1T-TiSe2 by DFT-LDA → cell volume per atom 19.8 A^3/atom; vs experiment: volume = 21.60 Å³/atom (diffraction)
Mg2Cu (space group Fddd) by DFT-LDA → cell volume per atom 16.8 A^3/atom; vs experiment: volume = 18.22 Å³/atom (diffraction)
Cr2GeC MAX phase (space group P63/mmc) by rev-vdW-DF2 (remark: in its own antiferromagnetic order) → net magnetization 0.00 Bohr magnetons per atom
antifluorite Mg2Pb by PBE0 → calculated Eg 0.79 eV
K2Mn(SO4)2·2H2O (space group P-1) by PBE0 (remark: in its own antiferromagnetic order) → net magnetization 0.00 Bohr magnetons per atom
NiSO4 (space group Cmcm) by B3LYP → cell volume per atom 11.2 A^3/atom; vs experiment: volume = 10.68 Å³/atom (diffraction)
barite-type SrSO4 by SCAN → C33 137 GPa, C44 23.4 GPa, C66 13.8 GPa
KPb2Cl5 (space group P21/c) by optB86b-vdW (remark: it relaxed far from the starting structure) → cell volume per atom 27.1 A^3/atom; vs experiment: volume = 27.44 Å³/atom (diffraction)
Cs2MgGe3Se8 (space group P212121) by r2SCAN+rVV10 → cohesive energy per atom 3.50 eV atom⁻¹
orthorhombic YF3 (space group Pnma) by BEEF-vdW → ΔHf -4.26 eV atom⁻¹; vs experiment: formation enthalpy = -1718.4 kJ/mol (298 K)
honeycomb Na2IrO3 by SCAN → a-axis length 5.455 Å, b lattice parameter 9.422 Å, unit cell dimension c 5.518 Å, lattice parameter β 109.66 °; vs experiment: a = 5.43, b = 9.4, c = 5.61 Å (single crystal, single-crystal XRD, on the paper's own axes)
Ba2InSbSe5 (space group Cmc21) by MS2 → a-axis length 4.312 Å, b lattice parameter 19.140 Å, unit cell dimension c 13.166 Å; vs experiment: a = 4.305, b = 18.968, c = 13.034 Å (153 K, diffraction, on the paper's own axes)
Ag2MoO4 (space group Fd-3m) by PBE0 (remark: the highest of several) → zone-center LO phonon frequency 899 cm⁻¹
B2 TlBr by revTPSS → polycrystalline shear modulus G 11.6 GPa, tensile modulus (isotropic) 30.0 GPa, aggregate Poisson's ratio 0.291, C11 40.4 GPa, C12 15.8 GPa, C13 15.8 GPa; vs experiment: shear modulus = 8.79 GPa (CsCl type, single crystal, 300 K, Hill average of single-crystal constants, ultrasonic pulse), Young's modulus = 24 GPa, Poisson's ratio = 0.32, C11 = 37.8 GPa (cubic, single crystal, 293 K), C12 = 14.8 GPa (single crystal, 293 K, ultrasonic)
rock-salt NaF by DFT (PBE) → C33 90.3 GPa, C44 26.8 GPa, C66 26.8 GPa; vs experiment: C44 = 28.1 GPa (cubic, single crystal, 298 K)
ZnSe by OFR2 → ΔHf -0.75 eV atom⁻¹; vs experiment: formation enthalpy = -163 kJ/mol